Experiment gives BaGa2As2 (P21/c) a volume of 25.62 Å³/atom (200 K, diffraction).
Q: What does HSE06 give for BaGa2As2 (space group P21/c)?
A: The atomic volume is 26.0 A^3/atom.

Q: What does r2SCAN+rVV10 give for Zn7Hg24AgSe32 (space group I-42m)?
A: The atomic volume is 27.3 A^3/atom.

Q: What does r2SCAN give for In2CdGeAs4 (space group I-42m)?
A: The atomic volume is 26.9 A^3/atom.

Q: What does r2SCAN+rVV10 give for orthorhombic MgKCl3?
A: The atomic volume is 23.6 A^3/atom.

Q: What does r2SCAN+rVV10 give for Ga2Nb3HfC2 (space group P3m1)?
A: The atomic volume is 14.7 A^3/atom.

Task: estimate the r2SCAN result for La24ThTi11O60 (space group Pm).
Answer: atomic volume 15.7 A^3/atom

Q: What does r2SCAN give for BaMg6Zn2 (space group P4/mmm)?
A: The atomic volume is 24.5 A^3/atom.

When ZnNd2BaO5 (I4/mcm) is measured, the volume is 14.72 Å³/atom (diffraction).
Q: What does r2SCAN+rVV10 give for ZnNd2BaO5 (space group I4/mcm)?
A: The atomic volume is 14.6 A^3/atom.

Task: estimate the r2SCAN result for TlZr2C (space group P6_3/mmc).
Answer: atomic volume 18.6 A^3/atom

Task: estimate the r2SCAN result for CaMgSi2As4 (space group I-4).
Answer: atomic volume 24.0 A^3/atom

Task: estimate the r2SCAN result for La2BiTe (space group R-3m).
Answer: atomic volume 35.6 A^3/atom

Q: What does r2SCANh give for ordered Ti3Sn0.75Si0.25O8 (space group C2)?
A: The atomic volume is 10.3 A^3/atom.

Q: What does r2SCAN+rVV10 give for Li3OCl (space group Pm-3m)?
A: The atomic volume is 11.3 A^3/atom.

Task: estimate the r2SCAN result for TmNiB4 (space group Pbam).
Answer: atomic volume 9.3 A^3/atom

Q: What does HSE06 give for PbRaCl2F2 (space group P4mm)?
A: The atomic volume is 23.1 A^3/atom.

Task: estimate the r2SCAN+rVV10 result for InCdAgS3 (space group C222_1).
Answer: atomic volume 24.5 A^3/atom